Calculated properties

compound	symmetry	case	measured	functional	remark	result
titanium niobium germanide TiNbGe<sub>4</sub>	F222	under biaxial strain of -4.5% in the (001) plane, other dimensions fixed	-	PBE	-	density of states within about 0.2 eV of the Fermi level 0.305 states/eV per atom; energy relative to the unstrained cell 69.56 meV/atom; mean in-plane stress, positive in tension -16.83 GPa
Ti<sub>2</sub>MnOs intermetallic	Fm-3m	at p = 1.5 GPa	-	SCAN	-	density of states within about 0.2 eV of the Fermi level 0.524 states/eV per atom; mean Fermi velocity 5.040 10⁵ m/s; spin polarisation near the Fermi level -54.09 %; largest spin moment on one atom 0.951 μB
indium gold oxide InAuO	Cmme	at p = 6 GPa	-	PBE	-	density of states within about 0.2 eV of the Fermi level 0.100 states/eV per atom
RhPd intermetallic	R-3m	biaxially strained by +1.5% in the (0001) plane	-	PBEsol	-	density of states within about 0.2 eV of the Fermi level 1.696 states/eV per atom; mean Fermi velocity 3.295 10⁵ m/s; energy relative to the unstrained cell 8.328 meV/atom; mean in-plane stress, positive in tension 6.449 GPa
Mn3Ga	Pm-3n	+1% uniaxial strain along [111]	unstrained Mn3Ga (I4/mmm): ordered moment = 2 μB (powder, for Mn, neutron diffraction)	revPBE	-	density of states within about 0.2 eV of the Fermi level 1.505 states/eV per atom; spin polarisation near the Fermi level 41.59 %; largest spin moment on one atom 0.882 μB
HfTi3Si4	Pmmm	-0.5% biaxial strain in the (001) plane	-	PBE	-	density of states within about 0.2 eV of the Fermi level 0.573 states/eV per atom; energy relative to the unstrained cell 0.474 meV/atom; mean in-plane stress, positive in tension -0.894 GPa
LaRu3Si2	P6/mmm	-	-	PBE	-	density of states within about 0.2 eV of the Fermi level 0.922 states/eV per atom
LiRhIn<sub>2</sub> intermetallic	Fm-3m	-	-	LDA	-	density of states within about 0.2 eV of the Fermi level 0.368 states/eV per atom; mean Fermi velocity 9.023 10⁵ m/s
GeN<sub>2</sub>Zn	P-6m2	-	-	r²SCAN+D3(BJ)	-	density of states within about 0.2 eV of the Fermi level 0.354 states/eV per atom; mean Fermi velocity 3.459 10⁵ m/s
1T-TaSe2	P-3m1	-	-	r²SCAN+rVV10	-	density of states within about 0.2 eV of the Fermi level 0.521 states/eV per atom; mean Fermi velocity 5.167 10⁵ m/s
Pt<sub>2</sub>SSe<sub>3</sub>	P3m1	-	-	optB88-vdW	doubtful	density of states within about 0.2 eV of the Fermi level 0.202 states/eV per atom
AlBBiPd<sub>6</sub>	P-6	uniaxial ε_[0001] = -3.6%, ε<sub>⊥</sub> = 0	-	revTPSS	-	density of states within about 0.2 eV of the Fermi level 0.312 states/eV per atom